Simulation summary

| crystal | space group | case | functional | calculated band gap [eV] | lab value |
|---|---|---|---|---|---|
| Cu2LuO2ScSe2 | P4mm, no. 99 | at 5 GPa | LC-ωPBE | 7.1 | - |
| Ca2InLaSi | I4mm, no. 107 | - | M06-SX | 0.0 | - |
| K2Ti4O9 | C2/m | at 12 GPa | DFT (PBEsol) | 3.2 | K2Ti4O9 (C2/m) at ambient pressure: band gap 3.54 eV (optical absorption edge) |
| Ge3Sn2SeTe4 | Imm2 | +1% biaxial strain in the (001) plane | HSE06 hybrid DFT | 0.3 | - |